Relaxed structures from a DFT study of Fe on W's site in WSe2 (P63/mmc)

They can include metastable forms and reference structures, such as a clean host or a free molecule. Learned potentials proposed many of the starting structures, and made any amorphous part.

A periodic cell (FeSe36W17, charge -1, net moment 3 μB), relaxed in HSE06 with forces of up to 0.30 eV/Å left:
54
Lattice="9.9001 0 0 4.95 8.5737 0 0 0 13.1509" pbc="T T T"
Se 1.735 0.959 1.602
Se 4.988 0.992 1.589
Se 8.26 1.021 1.634
Se 3.276 3.851 1.637
Se 6.589 3.876 1.607
Se 9.895 3.877 1.634
Se 4.962 6.748 1.635
Se 8.288 6.709 1.582
Se 11.556 6.734 1.591
W 3.368 1.902 3.262
Fe 9.965 1.886 3.261
W 6.564 1.982 3.262
W 4.945 4.815 3.262
W 8.2 4.846 3.263
W 11.527 4.872 3.263
W 6.688 7.635 3.261
W 9.919 7.665 3.262
W 13.162 7.67 3.261
Se 1.733 0.96 4.919
Se 4.989 0.991 4.936
Se 8.263 1.022 4.89
Se 3.276 3.851 4.888
Se 6.588 3.876 4.918
Se 9.895 3.881 4.894
Se 4.963 6.748 4.888
Se 8.287 6.71 4.942
Se 11.557 6.734 4.934
Se 3.299 1.904 8.185
Se 6.6 1.905 8.185
Se 9.9 1.904 8.185
Se 4.946 4.763 8.186
Se 8.25 4.761 8.185
Se 11.547 4.761 8.183
Se 6.599 7.62 8.186
Se 9.9 7.621 8.188
Se 13.199 7.622 8.184
W 1.655 0.955 9.838
W 4.954 0.959 9.838
W 8.254 0.956 9.838
W 3.301 3.813 9.837
W 6.604 3.814 9.838
W 9.904 3.814 9.838
W 4.953 6.673 9.838
W 8.253 6.67 9.838
W 11.556 6.67 9.838
Se 3.298 1.903 11.491
Se 6.601 1.904 11.49
Se 9.9 1.903 11.49
Se 4.947 4.762 11.489
Se 8.25 4.76 11.49
Se 11.548 4.761 11.491
Se 6.599 7.62 11.49
Se 9.901 7.619 11.487
Se 13.199 7.621 11.491

A periodic cell (FeSe36W17, charge -2, net moment 4 μB), relaxed in HSE06 with forces of up to 0.16 eV/Å left:
54
Lattice="9.9001 0 0 4.95 8.5737 0 0 0 13.1509" pbc="T T T"
Se 8.213 0.933 1.644
Se 4.95 0.951 1.616
Se 3.302 3.817 1.642
Se 6.612 3.82 1.641
Se 4.961 6.691 1.648
Se 8.276 6.678 1.61
Se 11.541 6.67 1.611
Se 1.678 0.932 1.654
Se 9.893 3.834 1.661
W 3.344 1.908 3.284
W 6.542 1.908 3.285
Fe 9.865 1.868 3.285
W 4.956 4.774 3.284
W 8.239 4.82 3.285
W 11.568 4.805 3.285
W 6.661 7.588 3.284
W 9.903 7.618 3.284
W 13.154 7.574 3.284
Se 1.676 0.932 4.912
Se 8.213 0.932 4.926
Se 3.302 3.818 4.927
Se 6.612 3.82 4.928
Se 9.894 3.835 4.911
Se 4.962 6.691 4.921
Se 4.95 0.95 4.953
Se 8.275 6.678 4.959
Se 11.541 6.67 4.958
Se 3.299 1.906 8.204
Se 6.602 1.905 8.204
Se 9.9 1.906 8.204
Se 4.95 4.764 8.206
Se 8.251 4.763 8.204
Se 11.549 4.762 8.203
Se 6.6 7.623 8.204
Se 9.901 7.624 8.208
Se 13.2 7.623 8.203
W 1.655 0.957 9.859
W 4.954 0.961 9.86
W 8.254 0.957 9.859
W 3.302 3.814 9.859
W 6.606 3.814 9.859
W 9.905 3.816 9.859
W 4.954 6.675 9.859
W 8.253 6.672 9.859
W 11.557 6.671 9.859
Se 3.298 1.905 11.516
Se 6.602 1.904 11.516
Se 9.9 1.905 11.515
Se 4.95 4.763 11.513
Se 8.251 4.762 11.515
Se 11.55 4.762 11.515
Se 6.6 7.622 11.515
Se 9.902 7.621 11.511
Se 13.2 7.623 11.515

A periodic cell (FeSe36W17, charge -3, net moment 5 μB), relaxed in HSE06 with forces of up to 0.12 eV/Å left:
54
Lattice="9.9001 0 0 4.95 8.5737 0 0 0 13.1509" pbc="T T T"
Se 4.959 0.947 1.6
Se 6.605 3.819 1.642
Se 9.9 3.839 1.647
Se 4.958 6.672 1.646
Se 8.264 6.682 1.627
Se 11.548 6.687 1.606
Se 1.665 0.945 1.655
Se 8.241 0.95 1.655
Se 3.29 3.807 1.65
W 3.358 1.881 3.285
W 6.536 1.903 3.282
Fe 9.889 1.892 3.284
W 4.946 4.761 3.284
W 8.237 4.805 3.282
W 11.554 4.823 3.283
W 6.628 7.588 3.287
W 9.907 7.628 3.284
W 13.168 7.57 3.287
Se 1.671 0.942 4.921
Se 8.242 0.948 4.915
Se 3.289 3.809 4.918
Se 6.607 3.819 4.922
Se 9.9 3.831 4.914
Se 4.957 6.669 4.927
Se 8.266 6.679 4.941
Se 4.962 0.947 4.968
Se 11.547 6.683 4.963
Se 3.298 1.904 8.202
Se 6.602 1.903 8.201
Se 9.9 1.907 8.204
Se 4.949 4.763 8.206
Se 8.25 4.762 8.203
Se 11.548 4.761 8.202
Se 6.598 7.621 8.202
Se 9.9 7.623 8.209
Se 13.199 7.625 8.2
W 1.657 0.954 9.858
W 4.955 0.963 9.86
W 8.253 0.956 9.859
W 3.301 3.812 9.86
W 6.607 3.811 9.859
W 9.904 3.819 9.861
W 4.953 6.676 9.86
W 8.25 6.67 9.86
W 11.56 6.67 9.859
Se 3.297 1.903 11.518
Se 6.603 1.902 11.519
Se 9.901 1.905 11.515
Se 4.95 4.762 11.513
Se 8.249 4.762 11.517
Se 11.549 4.762 11.517
Se 6.599 7.622 11.517
Se 9.901 7.62 11.51
Se 13.199 7.624 11.517

A periodic cell (FeSe36W17, charge -4), relaxed in HSE06 with forces of up to 0.19 eV/Å left:
54
Lattice="9.9001 0 0 4.95 8.5737 0 0 0 13.1509" pbc="T T T"
Se 1.764 0.88 1.548
Se 4.963 0.897 1.574
Se 8.163 0.926 1.578
Se 8.305 6.582 1.643
Se 11.521 6.602 1.622
Se 4.953 6.659 1.638
Se 3.247 3.818 1.684
Se 6.61 3.847 1.661
Se 9.889 3.514 2.017
Fe 9.931 1.252 3.037
W 6.677 7.611 3.239
W 13.129 7.609 3.248
W 3.39 1.872 3.262
W 6.481 1.931 3.265
W 4.936 4.755 3.296
W 9.92 7.589 3.301
W 8.196 4.792 3.396
W 11.544 4.828 3.39
Se 1.604 1.016 4.784
Se 8.325 1.074 4.752
Se 3.295 3.785 4.945
Se 4.956 6.717 4.889
Se 4.96 0.917 4.978
Se 6.554 3.813 4.97
Se 8.239 6.732 4.974
Se 11.585 6.736 4.998
Se 9.88 3.978 5.136
Se 3.291 1.907 8.209
Se 6.606 1.903 8.199
Se 9.896 1.904 8.205
Se 4.949 4.768 8.204
Se 8.239 4.758 8.194
Se 11.546 4.754 8.177
Se 6.597 7.616 8.206
Se 9.903 7.62 8.213
Se 13.195 7.619 8.203
W 1.654 0.95 9.864
W 4.964 0.973 9.863
W 8.245 0.956 9.865
W 3.285 3.826 9.862
W 6.605 3.8 9.864
W 9.906 3.827 9.855
W 11.558 6.633 9.858
W 4.954 6.675 9.865
W 8.248 6.655 9.86
Se 3.296 1.911 11.514
Se 6.607 1.905 11.529
Se 9.898 1.907 11.514
Se 4.948 4.764 11.519
Se 8.243 4.755 11.523
Se 11.541 4.754 11.537
Se 6.604 7.615 11.522
Se 9.904 7.614 11.505
Se 13.191 7.617 11.521

A periodic cell (FeSe36W17, charge -4, net moment 4 μB), relaxed in HSE06 with forces of up to 0.25 eV/Å left:
54
Lattice="9.9001 0 0 4.95 8.5737 0 0 0 13.1509" pbc="T T T"
Se 4.967 0.914 1.56
Se 6.598 3.811 1.647
Se 4.954 6.653 1.64
Se 8.261 6.671 1.63
Se 11.538 6.676 1.608
Se 1.683 0.933 1.676
Se 8.242 0.955 1.708
Se 3.283 3.791 1.658
Se 9.886 3.823 1.671
Fe 9.908 1.684 3.284
W 3.415 1.857 3.288
W 6.472 1.896 3.294
W 4.942 4.755 3.288
W 8.225 4.798 3.285
W 11.549 4.816 3.285
W 13.165 7.54 3.292
W 6.627 7.562 3.292
W 9.903 7.629 3.291
Se 1.666 0.938 4.888
Se 8.24 0.956 4.879
Se 3.282 3.794 4.917
Se 6.598 3.818 4.932
Se 9.889 3.787 4.884
Se 4.954 6.653 4.942
Se 8.263 6.665 4.95
Se 4.958 0.91 5.025
Se 11.537 6.669 4.972
Se 11.541 4.679 8.143
Se 3.29 1.89 8.206
Se 6.596 1.935 8.201
Se 9.915 1.888 8.185
Se 4.931 4.766 8.212
Se 8.265 4.759 8.216
Se 6.597 7.602 8.207
Se 9.936 7.622 8.239
Se 13.155 7.635 8.254
W 1.648 0.936 9.863
W 4.962 1.013 9.864
W 8.264 1.043 9.864
W 3.265 3.795 9.862
W 6.598 3.821 9.861
W 9.937 3.775 9.864
W 11.551 6.491 9.861
W 4.949 6.669 9.863
W 8.259 6.67 9.861
Se 3.29 1.892 11.521
Se 6.595 1.937 11.526
Se 9.916 1.887 11.543
Se 4.932 4.764 11.512
Se 8.261 4.761 11.507
Se 6.599 7.601 11.518
Se 9.937 7.619 11.483
Se 13.154 7.633 11.473
Se 11.544 4.682 11.58

A periodic cell (FeSe36W17, charge -4, net moment 4 μB), relaxed in HSE06 with forces of up to 0.21 eV/Å left:
54
Lattice="9.9001 0 0 4.95 8.5737 0 0 0 13.1509" pbc="T T T"
Se 1.674 0.94 1.644
Se 4.959 0.949 1.602
Se 8.233 0.944 1.648
Se 6.605 3.818 1.644
Se 9.901 3.844 1.641
Se 4.957 6.67 1.641
Se 8.262 6.68 1.632
Se 11.547 6.685 1.607
Se 3.292 3.809 1.65
W 3.357 1.883 3.285
W 6.536 1.903 3.284
Fe 9.899 1.907 3.283
W 4.948 4.763 3.284
W 8.238 4.8 3.283
W 11.555 4.821 3.283
W 6.622 7.588 3.285
W 9.907 7.63 3.284
W 13.172 7.569 3.284
Se 1.675 0.939 4.926
Se 8.235 0.943 4.92
Se 3.291 3.809 4.918
Se 6.606 3.818 4.923
Se 9.901 3.841 4.924
Se 4.957 6.67 4.928
Se 8.264 6.678 4.937
Se 4.959 0.947 4.967
Se 11.548 6.684 4.96
Se 3.296 1.936 8.2
Se 6.62 1.903 8.185
Se 9.906 1.907 8.214
Se 8.24 4.713 8.153
Se 4.96 4.766 8.211
Se 11.539 4.769 8.208
Se 6.616 7.621 8.219
Se 13.197 7.619 8.208
Se 9.862 7.641 8.25
W 1.678 0.985 9.859
W 4.974 1.048 9.861
W 8.252 0.958 9.86
W 3.306 3.829 9.859
W 6.626 3.794 9.86
W 9.873 3.827 9.861
W 8.231 6.535 9.86
W 4.958 6.671 9.859
W 11.55 6.669 9.859
Se 3.294 1.936 11.52
Se 6.622 1.902 11.536
Se 9.907 1.905 11.505
Se 4.96 4.766 11.508
Se 11.54 4.769 11.511
Se 6.616 7.621 11.499
Se 9.864 7.639 11.47
Se 13.198 7.617 11.511
Se 8.24 4.714 11.567

A periodic cell (FeSe36W17), relaxed in HSE06 with forces of up to 0.14 eV/Å left:
54
Lattice="9.9001 0 0 4.95 8.5737 0 0 0 13.1509" pbc="T T T"
Se 4.955 0.965 1.627
Se 3.29 3.796 1.646
Se 6.643 3.799 1.646
Se 4.964 6.607 1.607
Se 8.268 6.705 1.606
Se 11.554 6.704 1.611
Se 9.911 3.846 1.676
Se 1.518 0.984 1.769
Se 8.418 0.995 1.778
W 3.31 1.895 3.288
W 6.596 1.898 3.287
Fe 9.925 2.134 3.285
W 4.962 4.739 3.287
W 8.277 4.833 3.287
W 11.545 4.814 3.288
W 6.576 7.499 3.287
W 13.241 7.51 3.285
W 9.905 7.646 3.287
Se 1.522 0.981 4.809
Se 8.416 0.993 4.796
Se 4.958 0.964 4.947
Se 3.291 3.796 4.929
Se 6.644 3.798 4.928
Se 9.91 3.85 4.9
Se 4.963 6.608 4.965
Se 8.269 6.705 4.968
Se 11.557 6.706 4.961
Se 3.309 1.907 8.21
Se 6.614 1.906 8.21
Se 9.912 1.909 8.211
Se 4.962 4.762 8.213
Se 8.262 4.766 8.213
Se 11.561 4.766 8.211
Se 6.611 7.626 8.212
Se 9.912 7.627 8.214
Se 13.214 7.625 8.211
W 1.665 0.961 9.863
W 4.966 0.963 9.862
W 8.269 0.961 9.863
W 3.315 3.816 9.862
W 6.618 3.815 9.863
W 9.917 3.817 9.862
W 4.967 6.675 9.863
W 8.266 6.677 9.863
W 11.569 6.676 9.862
Se 3.31 1.907 11.515
Se 6.614 1.906 11.515
Se 9.912 1.909 11.514
Se 4.962 4.762 11.512
Se 8.262 4.766 11.512
Se 11.562 4.766 11.513
Se 6.611 7.625 11.514
Se 9.914 7.626 11.511
Se 13.214 7.624 11.514

A periodic cell (FeSe36W17, net moment 2 μB), relaxed in HSE06 with forces of up to 0.18 eV/Å left:
54
Lattice="9.9001 0 0 4.95 8.5737 0 0 0 13.1509" pbc="T T T"
Se 4.97 0.949 1.609
Se 9.897 3.908 1.634
Se 4.965 6.622 1.615
Se 8.265 6.709 1.606
Se 11.563 6.713 1.61
Se 1.639 0.927 1.675
Se 8.341 0.975 1.714
Se 3.272 3.788 1.658
Se 6.631 3.806 1.652
W 3.329 1.852 3.286
W 6.585 1.886 3.288
Fe 9.892 2.01 3.287
W 4.95 4.743 3.287
W 11.532 4.836 3.287
W 8.259 4.851 3.288
W 6.591 7.536 3.287
W 9.912 7.646 3.287
W 13.238 7.552 3.285
Se 1.638 0.925 4.897
Se 8.34 0.975 4.861
Se 3.272 3.787 4.915
Se 6.63 3.806 4.923
Se 9.898 3.909 4.94
Se 4.968 0.948 4.966
Se 4.964 6.622 4.958
Se 8.266 6.708 4.968
Se 11.565 6.714 4.963
Se 3.311 1.91 8.21
Se 6.614 1.909 8.211
Se 9.913 1.913 8.211
Se 4.962 4.765 8.212
Se 8.261 4.769 8.212
Se 11.562 4.769 8.211
Se 6.611 7.627 8.212
Se 9.913 7.627 8.214
Se 13.214 7.627 8.212
W 1.667 0.963 9.863
W 4.967 0.964 9.863
W 8.27 0.964 9.863
W 3.316 3.818 9.863
W 6.618 3.819 9.863
W 9.917 3.822 9.863
W 4.968 6.676 9.863
W 8.266 6.678 9.863
W 11.569 6.678 9.862
Se 3.311 1.909 11.515
Se 6.614 1.909 11.514
Se 9.914 1.912 11.514
Se 4.962 4.764 11.513
Se 8.261 4.769 11.513
Se 11.563 4.769 11.514
Se 6.612 7.626 11.514
Se 9.913 7.626 11.511
Se 13.214 7.627 11.513

A periodic cell (FeSe36W17, charge -1, net moment 1 μB), relaxed in HSE06 with forces of up to 0.17 eV/Å left:
54
Lattice="9.9001 0 0 4.95 8.5737 0 0 0 13.1509" pbc="T T T"
Se 4.951 0.945 1.581
Se 3.314 3.803 1.644
Se 4.976 6.604 1.611
Se 8.267 6.72 1.606
Se 11.555 6.704 1.607
Se 8.334 0.957 1.749
Se 6.658 3.795 1.659
Se 9.923 3.865 1.67
Se 1.534 0.994 1.772
W 3.372 1.893 3.286
W 6.54 1.861 3.288
Fe 9.843 2.128 3.287
W 4.976 4.734 3.287
W 11.605 4.832 3.286
W 8.275 4.864 3.288
W 6.58 7.522 3.287
W 13.237 7.501 3.286
W 9.899 7.659 3.287
Se 1.534 0.994 4.809
Se 8.331 0.954 4.825
Se 3.314 3.803 4.928
Se 6.658 3.795 4.916
Se 9.924 3.865 4.904
Se 4.947 0.945 4.993
Se 4.975 6.604 4.962
Se 8.266 6.721 4.968
Se 11.556 6.704 4.966
Se 3.31 1.907 8.21
Se 6.615 1.907 8.21
Se 9.913 1.91 8.209
Se 4.964 4.763 8.21
Se 8.263 4.766 8.211
Se 11.564 4.766 8.21
Se 6.611 7.625 8.21
Se 9.914 7.625 8.213
Se 13.215 7.625 8.21
W 1.666 0.961 9.862
W 4.968 0.962 9.863
W 8.27 0.961 9.863
W 3.318 3.816 9.862
W 6.619 3.817 9.863
W 9.919 3.818 9.863
W 4.969 6.674 9.862
W 8.267 6.677 9.863
W 11.57 6.676 9.862
Se 3.311 1.907 11.515
Se 6.615 1.906 11.516
Se 9.913 1.909 11.516
Se 4.964 4.763 11.515
Se 8.263 4.766 11.514
Se 11.565 4.766 11.514
Se 6.612 7.625 11.514
Se 9.915 7.624 11.512
Se 13.215 7.624 11.514

A periodic cell (FeSe36W17, charge -1, net moment 3 μB), relaxed in HSE06 with forces of up to 0.19 eV/Å left:
54
Lattice="9.9001 0 0 4.95 8.5737 0 0 0 13.1509" pbc="T T T"
Se 4.944 0.949 1.6
Se 3.314 3.81 1.641
Se 4.976 6.642 1.623
Se 8.268 6.711 1.611
Se 11.553 6.692 1.616
Se 1.624 0.955 1.686
Se 8.286 0.951 1.706
Se 6.652 3.805 1.66
Se 9.91 3.876 1.651
W 3.343 1.907 3.285
W 6.553 1.869 3.288
Fe 9.821 1.969 3.287
W 4.97 4.754 3.287
W 11.588 4.804 3.286
W 8.287 4.854 3.288
W 13.22 7.547 3.287
W 6.61 7.559 3.288
W 9.898 7.646 3.287
Se 1.623 0.953 4.888
Se 8.282 0.95 4.87
Se 3.313 3.809 4.932
Se 6.651 3.805 4.915
Se 9.912 3.876 4.923
Se 4.94 0.948 4.974
Se 4.976 6.641 4.951
Se 8.268 6.71 4.964
Se 11.554 6.692 4.957
Se 3.311 1.911 8.209
Se 6.615 1.91 8.21
Se 9.914 1.913 8.209
Se 4.965 4.767 8.21
Se 8.264 4.77 8.21
Se 11.564 4.768 8.209
Se 6.612 7.628 8.209
Se 9.914 7.628 8.212
Se 13.215 7.628 8.21
W 1.667 0.964 9.862
W 4.967 0.965 9.863
W 8.271 0.964 9.863
W 3.318 3.82 9.863
W 6.62 3.82 9.862
W 9.919 3.822 9.863
W 4.97 6.678 9.863
W 8.267 6.679 9.863
W 11.57 6.678 9.862
Se 3.312 1.91 11.516
Se 6.615 1.91 11.515
Se 9.914 1.912 11.516
Se 4.965 4.767 11.515
Se 8.264 4.769 11.515
Se 11.565 4.769 11.515
Se 6.613 7.628 11.515
Se 9.915 7.626 11.513
Se 13.215 7.627 11.514

A periodic cell (FeSe36W17, charge +2), relaxed in DD-RSH-CAM with forces of up to 0.11 eV/Å left:
54
Lattice="9.9001 0 0 4.95 8.5737 0 0 0 13.1509" pbc="T T T"
Se 4.947 0.949 1.633
Se 3.297 3.804 1.632
Se 6.611 3.815 1.63
Se 4.961 6.673 1.628
Se 8.271 6.681 1.589
Se 11.543 6.667 1.624
Se 1.582 0.972 1.711
Se 8.327 0.994 1.73
Se 9.884 3.753 1.7
W 3.304 1.903 3.293
W 6.567 1.912 3.292
Fe 9.907 1.919 3.289
W 4.944 4.758 3.288
W 8.228 4.817 3.29
W 11.551 4.77 3.284
W 6.637 7.569 3.286
W 9.892 7.616 3.288
W 13.186 7.58 3.285
Se 8.328 0.992 4.848
Se 4.946 0.949 4.948
Se 1.581 0.969 4.871
Se 3.292 3.812 4.945
Se 6.612 3.818 4.949
Se 9.886 3.753 4.87
Se 4.959 6.673 4.946
Se 11.543 6.669 4.948
Se 8.271 6.681 4.988
Se 3.299 1.9 8.212
Se 6.599 1.899 8.213
Se 9.9 1.903 8.213
Se 4.949 4.761 8.216
Se 8.251 4.76 8.21
Se 11.547 4.759 8.209
Se 6.6 7.62 8.212
Se 9.899 7.621 8.214
Se 13.2 7.62 8.211
W 1.655 0.956 9.865
W 4.953 0.958 9.866
W 8.257 0.959 9.864
W 3.303 3.814 9.864
W 6.608 3.812 9.862
W 9.904 3.816 9.862
W 4.954 6.677 9.866
W 8.255 6.673 9.864
W 11.555 6.671 9.862
Se 3.295 1.905 11.518
Se 6.6 1.905 11.517
Se 9.899 1.906 11.514
Se 4.948 4.762 11.511
Se 8.25 4.763 11.515
Se 11.546 4.764 11.515
Se 6.599 7.623 11.517
Se 9.9 7.619 11.513
Se 13.195 7.623 11.515

A periodic cell (FeSe36W17, charge +2, net moment 2 μB), relaxed in DD-RSH-CAM:
54
Lattice="9.9001 0 0 4.95 8.5737 0 0 0 13.1509" pbc="T T T"
Se 1.668 0.913 1.649
Se 4.957 0.936 1.606
Se 3.278 3.797 1.648
Se 6.602 3.813 1.639
Se 9.882 3.859 1.637
Se 4.953 6.657 1.637
Se 8.268 6.681 1.605
Se 11.54 6.686 1.605
Se 8.274 0.959 1.682
W 3.332 1.871 3.289
W 6.554 1.899 3.288
Fe 9.917 1.923 3.289
W 4.938 4.75 3.288
W 8.234 4.821 3.289
W 11.536 4.811 3.287
W 6.637 7.569 3.288
W 9.907 7.627 3.288
W 13.173 7.574 3.289
Se 1.667 0.916 4.929
Se 8.273 0.96 4.895
Se 3.276 3.801 4.929
Se 6.601 3.815 4.937
Se 9.881 3.863 4.939
Se 4.952 6.659 4.939
Se 4.957 0.938 4.971
Se 8.267 6.683 4.971
Se 11.539 6.687 4.971
Se 3.298 1.903 8.215
Se 6.599 1.903 8.215
Se 9.9 1.904 8.215
Se 4.948 4.762 8.215
Se 8.248 4.761 8.214
Se 11.548 4.761 8.213
Se 6.598 7.619 8.214
Se 9.898 7.62 8.217
Se 13.199 7.62 8.214
W 1.654 0.956 9.864
W 4.954 0.958 9.865
W 8.257 0.958 9.864
W 3.304 3.815 9.864
W 6.605 3.814 9.864
W 9.904 3.816 9.863
W 4.955 6.674 9.864
W 8.254 6.672 9.864
W 11.555 6.672 9.863
Se 3.297 1.904 11.514
Se 6.6 1.904 11.513
Se 9.899 1.905 11.513
Se 4.948 4.761 11.513
Se 8.248 4.762 11.514
Se 11.547 4.762 11.513
Se 6.598 7.62 11.514
Se 9.898 7.62 11.511
Se 13.198 7.621 11.513

A periodic cell (FeSe36W17, charge +1, net moment 1 μB), relaxed in DD-RSH-CAM with forces of up to 0.15 eV/Å left:
54
Lattice="9.9001 0 0 4.95 8.5737 0 0 0 13.1509" pbc="T T T"
Se 4.967 0.948 1.601
Se 3.289 3.803 1.647
Se 6.618 3.819 1.638
Se 9.897 3.879 1.627
Se 4.965 6.658 1.633
Se 8.28 6.692 1.605
Se 11.55 6.697 1.601
Se 1.669 0.922 1.65
Se 8.291 0.962 1.684
W 3.345 1.876 3.288
W 6.566 1.902 3.287
Fe 9.929 1.969 3.288
W 4.952 4.751 3.287
W 8.25 4.828 3.288
W 11.548 4.824 3.286
W 6.644 7.57 3.286
W 9.919 7.641 3.287
W 13.187 7.571 3.287
Se 1.672 0.923 4.925
Se 8.292 0.959 4.89
Se 3.288 3.805 4.927
Se 6.618 3.818 4.936
Se 9.896 3.879 4.947
Se 4.966 6.657 4.94
Se 4.969 0.947 4.974
Se 8.279 6.693 4.969
Se 11.55 6.695 4.972
Se 3.311 1.91 8.21
Se 6.613 1.909 8.209
Se 9.912 1.911 8.211
Se 4.961 4.768 8.211
Se 8.261 4.769 8.21
Se 11.561 4.768 8.21
Se 6.611 7.625 8.209
Se 9.912 7.627 8.213
Se 13.213 7.628 8.209
W 1.666 0.963 9.862
W 4.967 0.965 9.863
W 8.267 0.963 9.863
W 3.316 3.82 9.863
W 6.617 3.82 9.862
W 9.916 3.822 9.863
W 4.967 6.68 9.863
W 8.265 6.678 9.862
W 11.568 6.679 9.862
Se 3.31 1.91 11.516
Se 6.614 1.911 11.516
Se 9.912 1.911 11.514
Se 4.961 4.768 11.515
Se 8.26 4.769 11.515
Se 11.562 4.769 11.515
Se 6.612 7.627 11.515
Se 9.912 7.626 11.512
Se 13.212 7.628 11.516

A periodic cell (FeSe36W17, charge -1, net moment 3 μB), relaxed in DD-RSH-CAM with forces of up to 0.12 eV/Å left:
54
Lattice="9.9001 0 0 4.95 8.5737 0 0 0 13.1509" pbc="T T T"
Se 1.739 0.954 1.602
Se 4.987 0.99 1.574
Se 8.248 1.01 1.632
Se 3.277 3.847 1.637
Se 6.597 3.874 1.608
Se 9.898 3.909 1.618
Se 4.962 6.738 1.627
Se 8.288 6.715 1.574
Se 11.553 6.738 1.58
W 3.383 1.895 3.263
Fe 9.962 1.933 3.261
W 6.549 1.97 3.262
W 4.949 4.811 3.262
W 8.205 4.863 3.263
W 11.534 4.889 3.263
W 6.683 7.614 3.262
W 13.162 7.646 3.262
W 9.918 7.67 3.262
Se 1.738 0.955 4.92
Se 8.249 1.009 4.893
Se 3.277 3.847 4.888
Se 6.597 3.873 4.917
Se 9.898 3.907 4.907
Se 4.962 6.739 4.897
Se 11.554 6.738 4.945
Se 4.988 0.989 4.951
Se 8.288 6.716 4.951
Se 3.299 1.903 8.182
Se 6.6 1.903 8.182
Se 9.9 1.903 8.181
Se 4.946 4.761 8.183
Se 8.249 4.759 8.182
Se 11.547 4.76 8.181
Se 6.598 7.619 8.183
Se 9.899 7.62 8.186
Se 13.199 7.621 8.181
W 1.655 0.955 9.838
W 4.955 0.958 9.838
W 8.255 0.956 9.838
W 3.302 3.812 9.838
W 6.603 3.813 9.838
W 9.904 3.813 9.838
W 4.952 6.671 9.838
W 8.252 6.669 9.838
W 11.556 6.67 9.837
Se 3.298 1.902 11.494
Se 6.601 1.903 11.494
Se 9.9 1.902 11.494
Se 4.946 4.761 11.492
Se 8.249 4.759 11.492
Se 11.548 4.76 11.494
Se 6.598 7.618 11.493
Se 9.9 7.618 11.49
Se 13.199 7.62 11.494

A periodic cell (FeSe36W17, charge -2, net moment 4 μB), relaxed in DD-RSH-CAM with forces of up to 0.21 eV/Å left:
54
Lattice="9.9001 0 0 4.95 8.5737 0 0 0 13.1509" pbc="T T T"
Se 1.682 0.929 1.649
Se 8.21 0.93 1.641
Se 4.95 0.95 1.61
Se 3.302 3.817 1.64
Se 6.612 3.821 1.639
Se 4.962 6.687 1.644
Se 8.275 6.68 1.607
Se 11.541 6.672 1.605
Se 9.894 3.844 1.653
W 3.351 1.907 3.284
W 6.533 1.908 3.285
Fe 9.867 1.873 3.285
W 4.955 4.772 3.284
W 8.238 4.825 3.284
W 11.57 4.812 3.285
W 6.66 7.581 3.284
W 9.903 7.619 3.284
W 13.153 7.564 3.284
Se 1.681 0.928 4.918
Se 8.21 0.929 4.929
Se 3.302 3.817 4.929
Se 6.612 3.821 4.93
Se 9.895 3.845 4.918
Se 4.962 6.687 4.926
Se 4.95 0.949 4.959
Se 8.275 6.68 4.962
Se 11.541 6.671 4.964
Se 3.299 1.905 8.201
Se 6.601 1.905 8.201
Se 9.9 1.906 8.201
Se 4.949 4.763 8.203
Se 8.251 4.763 8.201
Se 11.549 4.762 8.2
Se 6.599 7.622 8.202
Se 9.901 7.623 8.206
Se 13.2 7.623 8.201
W 1.655 0.957 9.859
W 4.954 0.961 9.86
W 8.254 0.957 9.859
W 3.302 3.814 9.859
W 6.605 3.814 9.859
W 9.904 3.816 9.86
W 4.954 6.674 9.859
W 8.253 6.672 9.859
W 11.557 6.671 9.859
Se 3.298 1.904 11.518
Se 6.602 1.904 11.518
Se 9.9 1.905 11.517
Se 4.95 4.762 11.516
Se 8.25 4.762 11.517
Se 11.55 4.762 11.517
Se 6.6 7.622 11.517
Se 9.902 7.621 11.514
Se 13.2 7.623 11.517

A periodic cell (FeSe36W17, charge -3, net moment 5 μB), relaxed in DD-RSH-CAM with forces of up to 0.12 eV/Å left:
54
Lattice="9.9001 0 0 4.95 8.5737 0 0 0 13.1509" pbc="T T T"
Se 1.67 0.943 1.648
Se 4.96 0.946 1.592
Se 8.237 0.948 1.647
Se 3.29 3.807 1.647
Se 6.605 3.82 1.639
Se 9.9 3.845 1.641
Se 4.958 6.671 1.643
Se 8.265 6.683 1.623
Se 11.548 6.688 1.599
W 3.364 1.88 3.285
W 6.53 1.902 3.282
Fe 9.89 1.893 3.284
W 4.945 4.76 3.284
W 8.236 4.808 3.282
W 11.556 4.829 3.283
W 6.629 7.585 3.287
W 9.908 7.629 3.284
W 13.165 7.565 3.287
Se 1.676 0.939 4.928
Se 8.238 0.946 4.923
Se 3.289 3.808 4.921
Se 6.608 3.82 4.925
Se 9.9 3.836 4.921
Se 4.958 6.669 4.931
Se 8.267 6.68 4.945
Se 4.962 0.946 4.976
Se 11.546 6.685 4.97
Se 3.297 1.904 8.198
Se 6.602 1.902 8.198
Se 9.9 1.907 8.201
Se 4.949 4.763 8.201
Se 8.25 4.762 8.199
Se 11.548 4.761 8.198
Se 6.597 7.62 8.198
Se 9.9 7.622 8.205
Se 13.199 7.625 8.196
W 1.657 0.954 9.858
W 4.955 0.963 9.86
W 8.254 0.956 9.859
W 3.301 3.813 9.86
W 6.606 3.811 9.859
W 9.904 3.819 9.861
W 4.953 6.676 9.86
W 8.25 6.671 9.86
W 11.56 6.67 9.859
Se 3.296 1.903 11.522
Se 6.603 1.902 11.523
Se 9.901 1.904 11.518
Se 4.949 4.762 11.518
Se 8.248 4.761 11.52
Se 11.549 4.762 11.521
Se 6.598 7.622 11.521
Se 9.901 7.62 11.515
Se 13.199 7.624 11.521
